C4H6N8O8 (P21): theory against experiment

Volume: calculated: r2SCAN+rVV10 9.33 Å³/atom | lab: 10.09 Å³/atom (294 K, diffraction)